First-principles data

Task: estimate the r2SCAN result for Ge (germanium).
Answer: volume 22.9 Å³/atom
Experimentally, it has a volume of 22.63 Å³/atom (298 K, diffraction).

Q: What does HSE06@PBE give for hexagonal ordered In0.5Ga0.5Se in P-6m2, #187 (+1.6% equibiaxial strain in (0001))?
A: The calculated smallest direct gap is 0.914 eV.

Task: estimate the GFN1-xTB (tight binding) result for SnGe4Si in P3m1 (-2.25% biaxial strain in the (11-20) plane).
Answer: lowest optical phonon at the zone centre (negative if imaginary) 30.69 cm⁻¹

Q: What does SevenNet-0+D3(BJ) (machine-learned potential) give for Mg2SbBr in R3m (remark: doubtful: it relaxed to a cell whose proportions differ from the given one's by over 8%)?
A: The shear modulus (Hill average) is 6.62 GPa, the Young's modulus (Hill average) is 18.44 GPa, the elastic constant C11 is 38.35 GPa, the elastic constant C12 is 23.57 GPa, the elastic constant C13 is 21.92 GPa and the elastic constant C33 is 47.12 GPa.